Simulation summary

Calculations on hexagonal Ga3Ir2Ti3 in P-62m with r2SCAN meta-GGA yield a ħΩ_p of 2.1 eV, a ⟨v_F²⟩^(1/2) of 0.33 ×10⁶ m/s, a ħω_ln of 17 meV, a root-mean-square phonon energy ħω_2 weighted by electron–phonon coupling of 20 meV, a product λ⟨ω²⟩ of electron-phonon coupling strength and mean-square phonon energy of 130 meV² and a median phonon energy weighted by α²F(ω)/ω of 17 meV.

With r2SCAN meta-GGA, we obtain for tetragonal P2Rh2Sr in I4/mmm a ħΩ_p of 4.3 eV, a ⟨v_F²⟩^(1/2) of 0.49 ×10⁶ m/s, a density of states at the Fermi level for both spins of 0.56 per eV per atom, an Eliashberg coupling constant λ of 0.59, a transport electron-phonon coupling constant of 0.64 and a phonon energy at which the cumulative transport electron-phonon coupling reaches half its total of 15 meV.

Calculations on tetragonal AuPdSi2Y in I-4m2 with PBEsol with spin–orbit coupling yield a Drude plasma frequency in the a direction of 4.9 eV and a plasma frequency ω_p along c of 6.2 eV.

With PBEsol with spin–orbit coupling, we obtain for rhombohedral C2Hf2Zr in R-3m a ħΩ_p of 3.3 eV, a ⟨v_F²⟩^(1/2) of 0.41 ×10⁶ m/s, a density of states at the Fermi level for both spins of 0.38 per eV per atom, an Eliashberg coupling constant λ of 0.21, a transport electron-phonon coupling constant of 0.23 and a phonon energy at which the cumulative transport electron-phonon coupling reaches half its total of 18 meV.

Calculations on tetragonal B2V3 in P4/mbm with r2SCAN meta-GGA yield a ħΩ_p of 4.1 eV, a ⟨v_F²⟩^(1/2) of 0.45 ×10⁶ m/s, a density of states at the Fermi level for both spins of 0.31 per eV per atom, an Eliashberg coupling constant λ of 0.18, a transport electron-phonon coupling constant of 0.18 and a phonon energy at which the cumulative transport electron-phonon coupling reaches half its total of 40 meV.

Calculations on anti-rutile dititanium nitride with r2SCAN meta-GGA yield a ħΩ_p of 3.9 eV, a ⟨v_F²⟩^(1/2) of 0.40 ×10⁶ m/s, a density of states at the Fermi level for both spins of 0.45 per eV per atom, an Eliashberg coupling constant λ of 0.36, a transport electron-phonon coupling constant of 0.37 and a phonon energy at which the cumulative transport electron-phonon coupling reaches half its total of 32 meV.

Experiment gives PtSi (Pnma) a plasma energy of 3.69 eV (film, IR ellipsometry). With PBEsol with spin–orbit coupling, we obtain for tetragonal PtSi (platinum silicide) in I4/mcm a Drude plasma frequency in the a direction of 2.2 eV and a plasma frequency ω_p along c of 3.8 eV.

With PBEsol with spin–orbit coupling, we obtain for Ta3C2 in R-3m a ħΩ_p of 5.0 eV, a ⟨v_F²⟩^(1/2) of 0.68 ×10⁶ m/s, a density of states at the Fermi level for both spins of 0.26 per eV per atom, an Eliashberg coupling constant λ of 0.35, a transport electron-phonon coupling constant of 0.36 and a phonon energy at which the cumulative transport electron-phonon coupling reaches half its total of 21 meV.

With PBEsol with spin–orbit coupling, we obtain for tetragonal RuSn2 in I4/mcm a ħΩ_p of 5.3 eV, a ⟨v_F²⟩^(1/2) of 0.59 ×10⁶ m/s, a density of states at the Fermi level for both spins of 0.59 per eV per atom, an Eliashberg coupling constant λ of 0.60, a transport electron-phonon coupling constant of 0.57 and a phonon energy at which the cumulative transport electron-phonon coupling reaches half its total of 10 meV.

Calculations on beta-diniobium carbide with r2SCAN meta-GGA yield a Drude plasma frequency in the a direction of 3.0 eV and a plasma frequency ω_p along c of 3.5 eV.

With PBEsol with spin–orbit coupling, we obtain for tetragonal Cu2Sb (dicopper antimonide) in P4/nmm a ħΩ_p of 6.4 eV, a ⟨v_F²⟩^(1/2) of 0.92 ×10⁶ m/s, a density of states at the Fermi level for both spins of 0.29 per eV per atom, an Eliashberg coupling constant λ of 0.32, a transport electron-phonon coupling constant of 0.34 and a phonon energy at which the cumulative transport electron-phonon coupling reaches half its total of 12 meV.

Calculations on tetragonal CN2Ti6 in P42/mnm with r2SCAN meta-GGA yield a ħΩ_p of 3.4 eV, a ⟨v_F²⟩^(1/2) of 0.33 ×10⁶ m/s, a ħω_ln of 33 meV, a root-mean-square phonon energy ħω_2 weighted by electron–phonon coupling of 41 meV, a product λ⟨ω²⟩ of electron-phonon coupling strength and mean-square phonon energy of 540 meV² and a median phonon energy weighted by α²F(ω)/ω of 31 meV.